First-principles data

ScGaN2 in #156 by LDA -> formation enthalpy -1.36 eV per atom
AgInO2 in #123 by r2SCAN (remark: doubtful: it includes the strain energy of another functional's geometry) -> formation enthalpy -0.68 eV per atom
TiMo in Pm-3m by PBE -> electronic density of states near the Fermi level (within about 0.2 eV) 1.783 states/eV per atom, average Fermi velocity 4.082 10⁵ m/s, isotropically averaged Drude plasma energy 8.314 eV, direction-averaged ρλ 3.721 10⁻¹⁶ Ω m²
Si3Ge2Sn in #44, biaxially strained by +2.4% in the (001) plane by LAK -> calculated smallest direct gap 0.501 eV
Co3Mn in #221, biaxially strained by +1% in the (001) plane by MACE-MPA-0 (machine-learned potential) -> atomic volume 11.3 Å³/atom
MoP in #194, uniaxial strain ε = +1.5% along [1-100] by PBE (remark: doubtful) -> electronic density of states at the Fermi level N(EF) 0.481 states/eV per atom
Zr3CN2 in #164 by SCAN -> electronic density of states near the Fermi level (within about 0.2 eV) 0.286 states/eV per atom
TiRh3 in #221 by LDA -> electronic density of states near the Fermi level (within about 0.2 eV) 0.845 states/eV per atom, average Fermi velocity 4.331 10⁵ m/s
AgAlCl4 in #112 by PBE -> lowest zone-center optical phonon frequency (negative if imaginary) 16.39 cm⁻¹
CsRbPb2Cl6 in #123 by PBEsol -> formation enthalpy -1.50 eV per atom
Sc2InGaS6 in #8, biaxially strained by -1% in the (001) plane by PBEsol -> longest In–neighbour distance in the first coordination sphere 2.796 angstrom, relative change in the (001) interplanar spacing 0.849 %
Mn2FeTe3 in #167, 8 GPa by PBE -> electronic density of states near the Fermi level (within about 0.4 eV) 0.984 states/eV per atom, spin polarization P close to the Fermi level -26.43 %, maximum atom-resolved spin moment 1.766 Bohr magnetons
RuNiGe4 in R-3m by MACE-MPA-0 (machine-learned potential) -> incompressibility 122 GPa
CdZnS2 in #160, shear strain of +2.25% between the [11-20] and [1-100] directions by HSE06@PBE -> calculated electronic band gap 2.17 eV
6H-SiC in #186, P63mc starting geometry (form 2) by r2SCAN -> formation enthalpy -0.36 eV per atom; vs expt.: formation enthalpy = -65.2 kJ/mol, or -0.338 eV/atom (6H, 298 K)
GeSi3O8 in #10 by SevenNet-l3i5 (machine-learned potential) -> atomic volume 8.4 Å³/atom
GeS in #216 by WC (remark: doubtful: it includes the strain energy of another functional's geometry) -> E − E_rocksalt 359.6 meV/atom
Mn2P2S3Se3 in #146, +3% (0001) biaxial strain, out-of-plane dimension fixed by rev-vdW-DF2 -> calculated smallest direct gap 1.082 eV
BaSiN2 in P3m1, on the lattice of PbSiN2 by r2SCAN+D3(BJ) -> calculated electronic band gap 0.19 eV; vs expt.: unstrained BaSiN2 (Cmce): band gap = 4.1 eV (powder, diffuse reflectance)
CoCuPt in #194 by PBE -> electronic density of states near the Fermi level (within about 0.2 eV) 1.291 states/eV per atom, spin polarization P close to the Fermi level -73.56 %, maximum atom-resolved spin moment 1.925 Bohr magnetons
Zn2SeTe in #156 by PBE+D3 -> incompressibility 50 GPa
LuScGa2O6 in P-3m1 by PBEsol -> formation enthalpy -2.85 eV per atom
PtCuAl4 in #65, 9 GPa by r2SCAN -> electronic density of states near the Fermi level (within about 0.2 eV) 0.304 states/eV per atom
Ba2BiTaO6 in Pmm2, +4.5% biaxial strain in the (100) plane, other dimensions held by PBE -> calculated electronic band gap 2.10 eV; vs expt.: Ba2BiTaO6 (R-3): band gap = 3.2 eV (film, 40 nm, optical absorption)
LuGa3O6 in #8 by HSE06@PBE -> calculated electronic band gap 4.07 eV
Mg2CdSe2S in #36 by optB88-vdW (remark: doubtful: it includes the strain energy of another functional's geometry) -> formation enthalpy -1.18 eV per atom
SrFeVF10 in #7 by PBE+U -> formation enthalpy -3.01 eV per atom
TiMoSeS in #156 by r2SCAN -> electronic density of states near the Fermi level (within about 0.2 eV) 0.658 states/eV per atom, average Fermi velocity 3.996 10⁵ m/s
GaScBN3 in #156 by RPBE -> calculated smallest direct gap 2.401 eV
SiO2 in #20, biaxially strained by +1% in the (001) plane by rSCAN -> calculated electronic band gap 6.29 eV; vs expt.: unstrained SiO2 (phase not stated): band gap = 9.0 eV (300 K)
Bi3As5 in #160, 1 GPa by r2SCAN (remark: doubtful) -> electronic density of states near the Fermi level (within about 0.2 eV) 0.059 states/eV per atom
layered perovskite KLaTiO4, biaxially strained by +1.6% in the (001) plane by HSE06 -> calculated electronic band gap 4.03 eV; vs expt.: unstrained KLaTiO4 (P4/nmm): band gap = 4.09 eV (powder)